magnesium metastannate (MgSnO₃), (0001) slab, film thickness ~10 Å by HSEsol → calculated band gap 4.5 eV
millerite (NiS) (space group R3m), (11-20) surface, 4.7 Å film by DFT (r2SCAN) → surface energy 0.8 J/m2
In (space group I4/mmm), (100) surface, 10.1 Å film by DFT (PBEsol) → surface energy 0.5 J/m2; vs experiment: In (I4/mmm): mean surface energy 0.674 J/m² (high temperature, near melting point)
Al2 As1 Ga3 Sb4 (space group Imm2), Sb-site Se (Se_Sb) (site 2 of 4), Se doping level: 12.5% by DFT (PBEsol) → lattice constant a 4.279 Å, lattice constant b 4.277 Å, lattice constant c 29.89 Å, mean distance from the doped site to its 4 nearest neighbours 2.580 Å, change in volume per atom -1.092 %
In1 Sb3 Te6 (space group Cm), two-dimensional structure, 1 layer thick by DFT-LDA → formation energy -0.1 eV/atom
Mo1 Te4 Zr1 (space group P2₁/m), neutral vacant Te site (Va_Te) (site 4 of 4), 24-atom simulation cell, with respect to the elemental phases by PET-MAD-S 1.6 (machine-learned potential) (remark: doubtful: it includes the strain energy of another functional's geometry) → formation energy 2.0 eV
carbon (C) (space group Fd-3m), (110) slab, H-capped slab of thickness 18.9 Å by r²SCAN+D3(BJ)-ATM → ionization energy 2.9 eV
Hf4 S10 Zr1 (space group C2/m), two-dimensional structure, thickness of 2 layers by r²SCAN+rVV10 → calculated band gap 1.4 eV
As2 Cl2 V1 Zr1 (space group Pm), two-dimensional structure, 1 layer thick by PBE+D3(BJ) → cleavage energy 0.4 J/m2
WC-type niobium nitride, neutral O at an interstitial site (Oᵢ), 36-atom supercell, Nb-rich conditions by DFT (r2SCAN) → formation energy 0.2 eV
Co1 Zn1 (10-10) surface (space group P6₃/mmc), 4.5 Å slab by WC → work function 4.5 eV
rhombohedral bismuth (0001) surface, 7.7 Å slab by DFT (PBEsol) → calculated band gap 0.0 eV; vs experiment: bulk Bi (R-3m): smallest direct gap 0.01 eV (semimetal, gap at L point, approximate)
Al1 In1 S3 (space group R32) by PET-MAD-S 1.6+D3(BJ) (machine-learned potential) → volume 19 Å³/atom
iron (Fe), (001) slab, ca. 10 Å thick, outermost iron exchanged for cobalt by DFT (PBEsol) → net magnetic moment 2.3 μB/atom
Cu2 Ni1 (space group Fm-3m) by DFT-LDA → formation energy 0.5 eV/atom
TiO2 (space group P42/nmc) by SevenNet-0 (machine-learned potential) → volume 10 Å³/atom; vs experiment: TiO2 (P42/mnm): volume 10.41 Å³/atom (diffraction)
F6 Li2 Nb1 V1 (space group R3) by DFT (PBEsol) (remark: doubtful: the cells may be in different spin or electronic states, so their differences needn't come from the stated change) → calculated band gap 0.4 eV
Al1 N4 Sc2 Y1 (space group I4/mmm) by DFT (PBEsol) → lattice constant a 4.565 Å, lattice constant c 8.770 Å, density 4.757 g/cm³, mean distance to the nearest neighbour 2.140 Å, mean distance from Al to its 6 nearest neighbours 2.196 Å
orthorhombic zinc monoantimonide (010) surface (space group Pbca), 7.8 Å slab by HSE06@PBE → calculated smallest direct gap 1.227 eV
GaAlP2 (space group R3m), (11-20) surface, 9.7 Å film by DFT (PBE) → surface energy 0.8 J/m2
scandium aluminate (ScAlO₃) (space group R3c) by DFT (PBE) → formation energy -3.2 eV/atom
Ca1 Mn1 Si1 (100) surface (space group P4/nmm), 9.8 Å slab by DFT (PBE) → work function 3.4 eV
Cd1 La2 O6 Sn1 (space group P2₁/c) by MACE-MPA-0+D3(BJ) (machine-learned potential) → shear modulus (Hill average) 50.15 GPa, Young's modulus (Hill average) 133.3 GPa
Bi2 Mn1 Se2 Te2 (space group R-3m), two-dimensional structure, thickness of 2 layers by PBE+D3(BJ) → electron affinity 3.9 eV